Simulation summary

[r2SCAN meta-GGA] HfTa2O7 in C2/c: net magnetic moment μ = 0.00 μB/atom
[r2SCAN meta-GGA] K3Cu3Sb2 in R-3m: B0 = 22 GPa
[r2SCAN+rVV10] rock-salt yttrium monosulphide, (001) slab: work function φ = 2.32 eV
[r2SCAN meta-GGA] Sc2Hf2CN3 in R-3m: net magnetic moment μ = 0.00 μB/atom
[r2SCAN meta-GGA] Li19Zr9CN17 in Cm: V/N = 10.0 Å3/atom
[r2SCAN+rVV10] GeTeO5 in P21/c: shear modulus = 99 GPa, E = 247 GPa
[r2SCAN meta-GGA] dihafnium sulfide in P63/mmc: shear modulus = 82 GPa, E = 205 GPa
[HSE06 hybrid DFT] ordered KSb0.5As0.5 in P21/c: calculated lowest direct bandgap = 1.32 eV, calculated E_gap with SO coupling = 1.27 eV
[r2SCAN+D4] Bi3SBr7 in P3m1: density = 5.41 g/cm^3, energy above the lowest-energy combination of other phases = 14 meV per atom
[LDA against the same mixture relaxed again] Cs11Sb3O13 in P1, compare: mixture: energy above the competing phase assemblage in the local-density approximation = 42 meV per atom
[r2SCAN meta-GGA] Gd4LuSc3O12 in P-1: shear modulus = 65 GPa, E = 172 GPa
[r2SCAN meta-GGA] spinel dimagnesium silicate: vertical energy gap from the conduction band edge to the next band up = 1.93 eV, smallest separation ΔE_min to the next band for near-edge hole states = 0.00 eV, smallest principal effective mass of holes = 4.23 mₑ, maximum eigenvalue of the hole effective-mass tensor = 4.23 mₑ, absolute VBM offset between spin channels = 0.00 eV, splitting between the top two valence bands at the VBM = 0.06 eV
[DFT (PBEsol)] Mg2Ta2Mo3N8 in Cmc21: shear modulus = 195 GPa, E = 471 GPa
[r2SCAN+rVV10] scandium sesquitelluride in R-3c: V/N = 30.1 Å3/atom; vs measured: Sc2Te3 (Fddd): volume = 29.41 Å³/atom (298 K, diffraction)
[HSE06 hybrid DFT] NaCuHgHfO4 in Pbcm: V/N = 15.1 Å3/atom
[r2SCAN meta-GGA] magnesium metasilicate in Pmma: formation energy per atom = -2.96 eV/atom; vs measured: MgSiO3 (enstatite (orthorhombic), Pbca): formation enthalpy = -1545.6 kJ/mol (298.15 K)